First-principles data

rev-vdW-DF2 gives CoSb2O6 (space group P42/mnm, tetragonal) a volume of 11.6 Å³/atom. In experiments on it, the volume is 11.14 Å³/atom (diffraction).
B3LYP predicts that eskolaite (Cr2O3) has a volume of 9.9 Å³/atom. Measurements on it find a volume of 9.64 Å³/atom (diffraction).
r2SCAN+D3 gives EuTiO3 (space group Pm-3m, cubic) a volume of 11.8 Å³/atom. Measurements on it find a volume of 11.91 Å³/atom (diffraction).
r²SCAN predicts that Gd-211 (BaGd2CuO5) has a volume of 14.1 Å³/atom. As measured, BaGd2CuO5 (Pnma) has a volume of 14.16 Å³/atom (diffraction).
revPBE+D3 gives AuCu3-type LuPd3 a volume of 16.1 Å³/atom. When it is measured, the volume is 16.43 Å³/atom (diffraction).
optB88-vdW predicts that cubic UO2 has a volume of 13.3 Å³/atom. When UO2 (Fm-3m) is measured, the volume is 13.63 Å³/atom (diffraction).
r2SCAN0 gives skutterudite IrSb3 a volume of 24.7 Å³/atom. In the lab, it shows a volume of 24.76 Å³/atom (diffraction).
optB86b-vdW gives Tl2Hg3Se4 (space group C2/c, monoclinic) a volume of 28.1 Å³/atom. In the lab, Tl2Hg3Se4 (C2/c) shows a volume of 27.26 Å³/atom (293 K, diffraction).
GGA-PBEsol predicts that Na2MoO4 (space group Fd-3m, cubic) has a volume of 13.4 Å³/atom. Measurements on it find a volume of 13.50 Å³/atom (298 K, diffraction).
vdW-DF-cx predicts that Ba3MgTa2O9 (space group P-3m1, trigonal) has a volume of 13.6 Å³/atom. In experiments on it, the volume is 13.65 Å³/atom (diffraction).
SCAN predicts that La5Ge3 (space group P63/mcm, hexagonal) has a volume of 30.3 Å³/atom.
GGA-PBEsol gives Nb2CAs MAX phase a volume of 14.0 Å³/atom.
GGA-PBEsol gives HgF (space group I4/mmm, tetragonal) a volume of 18.4 Å³/atom. In the lab, it shows a volume of 18.25 Å³/atom (diffraction).
BEEF-vdW gives orthorhombic EuMnO3 a volume of 11.6 Å³/atom. Experiment gives EuMnO3 (Pnma) a volume of 11.67 Å³/atom (diffraction).
PET-MAD (a learned potential that was trained on r2SCAN), at its own relaxed structure and not DFT's predicts that AlB2-type ScB2 has a volume of 10.0 Å³/atom. Experimentally, it has a volume of 10.08 Å³/atom (diffraction).
vdW-DF2 predicts that LaNi (space group Cmcm, orthorhombic) has a volume of 25.3 Å³/atom.